According to r2SCAN, from the Fermi surface, B2 CoSc has a ⟨ħω_p⟩ of 3.52 eV.

According to r2SCAN, from the Fermi surface, NiIr3Si2 in P21/m has a ⟨ħω_p⟩ of 2.98 eV.

At the r2SCAN, from the Fermi surface level, Al4Ni15V in R-3m shows a ⟨ħω_p⟩ of 2.51 eV.

At the r2SCAN, from the Fermi surface level, Ti5Nb2Mo5 in C2/m shows a ⟨ħω_p⟩ of 3.78 eV.

At the r2SCAN, from the Fermi surface level, Co2GaTi in Fm-3m shows a ⟨ħω_p⟩ of 3.80 eV.

At the r2SCAN, from the Fermi surface level, Ca2Rh3Si in R-3m shows a ⟨ħω_p⟩ of 4.33 eV.

At the r2SCAN+rVV10, from the Fermi surface level, rocksalt hafnium nitride shows a ⟨ħω_p⟩ of 9.40 eV. In the lab, HfN (Fm-3m) shows a plasma energy of 8.09 eV (film, 295 K, Drude-Lorentz fit to published optical spectra).

According to r2SCAN, from the Fermi surface, CsCl-type RhY has a ⟨ħω_p⟩ of 4.60 eV.

According to r2SCAN, from the Fermi surface, Mn2Ni9W in P4/mmm has a ⟨ħω_p⟩ of 2.50 eV.

At the r2SCAN, from the Fermi surface level, Cu4Ge2Hf3 in P-62m shows a ⟨ħω_p⟩ of 2.44 eV.

At the r2SCAN, from the Fermi surface level, ScCu3Al2 in P63/mmc shows a ⟨ħω_p⟩ of 4.73 eV.

According to r2SCAN, from the Fermi surface, NdNiAl4 in Cmcm has a ⟨ħω_p⟩ of 4.18 eV.

According to r2SCAN, from the Fermi surface, InNZr3 in Cmcm has a ⟨ħω_p⟩ of 3.55 eV.

At the r2SCAN, from the Fermi surface level, D019 Co3Pt shows a ⟨ħω_p⟩ of 5.69 eV.

According to r2SCAN, from the Fermi surface, Al4ScTa2 in I4/mmm has a ⟨ħω_p⟩ of 3.91 eV.

At the r2SCAN, from the Fermi surface level, cubic SrVO3 in Pm-3m shows a ⟨ħω_p⟩ of 3.27 eV. As measured, SrVO3 (Pm-3m) has a plasma energy of 2.42 eV (film, Drude fit to infrared ellipsometry).

According to r2SCAN, from the Fermi surface, Ga2Nd3Ni6 in Im-3m has a ⟨ħω_p⟩ of 2.04 eV.

At the r2SCAN, from the Fermi surface level, full-Heusler Co2GaV shows a ⟨ħω_p⟩ of 2.81 eV.

At the r2SCAN, from the Fermi surface level, Ni2GeSi in P21/m shows a ⟨ħω_p⟩ of 5.28 eV.

At the r2SCAN, from the Fermi surface level, CoGaZr in P-62m shows a ⟨ħω_p⟩ of 2.49 eV.

At the r2SCAN, from the Fermi surface level, Ge3LiNi5 in P63/mcm shows a ⟨ħω_p⟩ of 4.42 eV.

According to r2SCAN, from the Fermi surface, L12 titanium trialuminide in Pm-3m has a ⟨ħω_p⟩ of 6.05 eV.

At the r2SCAN, from the Fermi surface level, Ge2Ir3 in Cmcm shows a ⟨ħω_p⟩ of 3.64 eV.

At the r2SCAN, from the Fermi surface level, SiTiW in Pnma shows a ⟨ħω_p⟩ of 3.22 eV.